First-principles data

When SnPb3O4 (tin lead oxide) in #107 is calculated with revPBE+D3(BJ) (remark: doubtful: it includes the strain energy of another functional's geometry), the E_mix (ref. PbO and SnO, both P4/nmm) is -10.10 meV atom⁻¹.
We ran PBE on Mn5O8 (manganese oxide) in #12 and found that its lattice constant a is 9.834 Å, its unit-cell parameter b is 5.730 Å and its cell length c is 4.921 Å. In the lab, it shows a = 10.372, b = 5.733, c = 4.86 Å (298 K, neutron powder diffraction, on the paper's own axes).
When a (110)-oriented surface of LiCd intermetallic in #227 (t_film = 9.2 Å) is calculated with BLYP, the D(E) averaged from about 0.2 eV below to about 0.2 eV above EF is 0.337 states/eV per atom.
When the (001) surface of SrCuO2 in Cmcm (7.8 Å film) is calculated with PBEsol, the calculated direct band gap is 0.583 eV. Experimentally, bulk SrCuO2 (Cmcm) has a band gap of 1.42 eV (single crystal, 300 K, polarized absorption).
When SnSb2Te4 in #166 is calculated with vdW-DF2 (remark: doubtful: it includes the strain energy of another functional's geometry), the ΔHf is -0.12 eV/atom. As measured, it has a formation enthalpy of -140.4 kJ/mol (298 K, EMF).
When ordered Ta0.5Nb0.5P(010) in #7 (t_film = 9.4 Å) is calculated with PBEsol, the electron work function is 3.91 eV.
When Cu substituting for Pt in PtO in P42/mmc (1 in 16) is calculated with PBEsol (remark: doubtful: it includes the strain energy of another functional's geometry), the ΔE_sub is -1.41 eV.
When neutral Vac_Se in ThOSe in #129 (supercell of 24 atoms) is calculated with LDA, the calculated largest energy gap near the Fermi level is 1.156 eV and the calculated ε(lowest unoccupied) − ε(highest occupied) is 0.000 eV. Experiment gives undoped ThOSe (P4/nmm) a band gap of 1.65 eV (single crystal, single-crystal optical absorption).
We ran PBE on Bi_Hf (site 3 of 3) in ordered Hf0.5Ti0.5N in #5 (doped with 16.7% bismuth) and found that its D(E) averaged from about 0.4 eV below to about 0.4 eV above EF is 0.411 states/eV per atom.
We ran PBE on ordered RuGe0.5Si0.5(100) in #4 (t_film = 14.4 Å) and found that its average nearest-neighbour interatomic distance is 2.439 Å, its height difference between the highest and lowest nuclei in the film is 12.93 Å and its shortest interatomic distance is 2.390 Å.
We ran LDA on a (010)-oriented surface of Pb4SnS5 (lead tin sulfide) in #71 (t_film = 8.7 Å) and found that its valence band maximum below the vacuum level is 4.40 eV.
We ran PET-OMat-S (machine-learned potential) on ordered ZnS0.8Te0.2 in #119 and found that its lowest Γ-point phonon frequency excluding acoustic modes (imaginary reported as negative) is 47.55 cm-1.
When the (110) surface of CoSi2 in P4/mmm (7.6 Å film) is calculated with PBEsol, the surface energy per unit area is 1.35 J m-2.
When a sheet of γ-GaSe in R3m (1 layer) is calculated with LDA, the CBM depth below vacuum is 3.86 eV. Experiment gives GaSe (phase not stated) an electron affinity of 3.35 eV.
We ran PBEsol on Ba4HfSnPb2O12 in #139 and found that its electron effective mass m* is 0.21 m_0.
We ran PBE on a sheet of HfSeTe (under +2.4% of biaxial strain in its plane) and found that its valence band maximum below the vacuum level is 5.06 eV.
We ran PBE on a neutral O vacancy (next to 1 W) in WO3 in P4/nmm (32-atom cell) and found that its max. displacement of host atoms is 0.400 Å.
When L12 AgPt3 is calculated with PBE, the density is 18.02 g/cc, the average nearest-neighbour interatomic distance is 2.827 Å, the lattice constant a is 3.998 Å, the average distance between Pt and its 12 nearest neighbours is 2.827 Å and the average distance between Ag and its 12 nearest neighbours is 2.827 Å. In the lab, it shows a = 3.88 Å (γ, L1_2 (AuCu3 type), composition approximate).
When w-BN(11-20) (t_film = 6.4 Å) is calculated with revPBE, the CBM depth below vacuum is 2.68 eV. When BN (cubic, F-43m) is measured, the electron affinity is -0.3 eV.
We ran PBE on the (11-20) surface of Na3Cl2Br in P-6m2 (8.0 Å film) and found that its surface energy per unit area is 0.22 J m-2.
We ran r²SCAN on GeSb2Te4 in #166 and found that its lattice constant a is 4.293 Å and its cell length c is 39.30 Å. Experimentally, GeSb2Te4 (R-3m) has a = 4.25, c = 41 Å (selected-area electron diffraction).
We ran PET-OMat-S (machine-learned potential) on Ge_Al in In2AlSb3 (indium aluminum antimonide) in #119 (1 in every 5 substituted) and found that its ΔE_sub is 0.77 eV.
When B1 ZnO(001) (t_film = 10.7 Å) is calculated with vdW-DF-cx, the valence band maximum below the vacuum level is 4.89 eV. In experiments on ZnO (P63mc), the ionisation energy is 7.47 eV.
When BaPbHf2O6 (barium lead hafnium oxide) in #123 is calculated with r²SCAN, the lattice constant a is 4.142 Å, the cell length c is 8.279 Å, the density is 9.322 g/cc, the average nearest-neighbour interatomic distance is 2.237 Å and the average distance between Pb and its 12 nearest neighbours is 2.921 Å.